monoclinic Hf₂TiSe₄Te₂ (space group C2/m, No. 12), 2D form, 1L by rev-vdW-DF2 -> density of states within about 0.2 eV of the Fermi level 0.273 states/eV per atom
orthorhombic Li (space group Immm, No. 71), Ti_{Li}, 1 out of 48 by HSEsol -> density of states within about 0.4 eV of the Fermi level 0.398 states/eV per atom, spin polarisation near the Fermi level 2.88 %, net spin moment of the cell 3.095 μB, largest spin moment on one atom 2.191 μB
tetragonal Zr₄CN (space group I4₁md, No. 109) by DFT-PBEsol -> lowest optical phonon at the zone centre (negative if imaginary) 59.64 cm⁻¹
monoclinic MgLa₂ZrO₆ (space group P2₁/c, No. 14) by DFT-HSE06 -> calculated smallest direct gap 5.976 eV
monoclinic KNaZnSe₂ (space group C2/c, No. 15) by HSE12s -> calculated smallest direct gap 2.861 eV
cubic TaRhCuGa (space group F4̄3m, No. 216), neutral V_{Cu}, periodic cell with 32 atoms by DFT-HSE06 -> calculated widest gap near the Fermi level 0.399 eV, calculated gap between filled and empty levels 0.000 eV
orthorhombic FrRb₄H₅ (space group Immm, No. 71) by DFT-r2SCAN (remark: doubtful) -> hole mass (harmonic mean over directions) 0.879 m_e
CsPH (space group P1), K substituting for Cs (10-fold site), 1 in 12 by PET-OMAD-S (machine-learned potential) -> substitution energy 0.22 eV
monoclinic MgAgCl₃(010) surface (space group P2₁/m, No. 11), 13.0 Å slab by DFT-PBEsol -> surface energy 0.23 J/m2
tetragonal Sr₂CaSbBr₃ (space group P4/mmm, No. 123), neutral Ca_{Sr}, supercell size: 28 atoms, reference: pure elements by DFT-PBEsol -> defect formation energy 0.17 eV
monoclinic Sc₄GeO₈(100) surface (space group C2/m, No. 12), 15.1 Å slab by vdW-DF3-opt2 -> electron affinity 5.01 eV
triclinic SrB₂PbS₆ (space group P1̄, No. 2) by DFT-HSE06 -> calculated band gap 1.16 eV
Mn4IrCoSi2 (space group P-4m2) by DFT-r2SCAN (remark: doubtful) -> density of states within about 0.4 eV of the Fermi level 0.551 states/eV per atom, spin polarisation near the Fermi level 39.63 %, largest spin moment on one atom 3.249 μB
orthorhombic Zr₃GeO₈ (space group Fmm2, No. 42), Br_{O} (4-fold site), 1 out of 16 by DFT-r2SCAN -> net spin moment of the cell 0.999 μB, largest spin moment on one atom 0.304 μB
monoclinic ScPd₆Ga₂(010) surface (space group C2/m, No. 12), 4.5 Å slab by DFT-PBEsol -> work function 4.54 eV
L10 VPt(110) surface, 9.4 Å slab by DFT-HSE06 -> calculated band gap 0.00 eV
monoclinic In₄Bi(001) surface (space group C2/m, No. 12), 5.5 Å slab by DFT-PBEsol (remark: doubtful) -> work function 3.89 eV
tetragonal Ba₂Au(100) surface (space group I4/mcm, No. 140), 3.9 Å slab by DFT-r2SCAN -> density of states within about 0.2 eV of the Fermi level 0.947 states/eV per atom
Sr2CeO4 (space group Pbam), (010) surface, 15.4 Å film by DFT-HSE06 -> calculated smallest direct gap 4.120 eV
Cs2LiFeCl6, (110) film, about 14 Å thick, with I for the outermost Cl by DFT (LDA) -> net moment 0.47 μB/atom
monoclinic NaZr₂VF₁₁ (space group C2/m, No. 12), Cl_{F} (site 4 of 5), 1 out of 22 by rMS-RPBEl -> net spin moment of the cell 6 μB, largest spin moment on one atom 2.679 μB
monoclinic Pt₄In (space group C2/c, No. 15), Zn_{In}, 1 out of 6 by BEEF-vdW -> density of states within about 0.4 eV of the Fermi level 0.698 states/eV per atom
tetragonal SrO₂ (space group I4/mmm, No. 139) by SevenNet-l3i5+D3(BJ) (machine-learned potential) -> volume 14.0 Å³/atom; vs expt.: volume = 13.76 Å³/atom (diffraction)
hexagonal SrPtGa(112̄0) surface (space group P6̄m2, No. 187), 8.6 Å slab by DFT-HSE06 -> work function 3.30 eV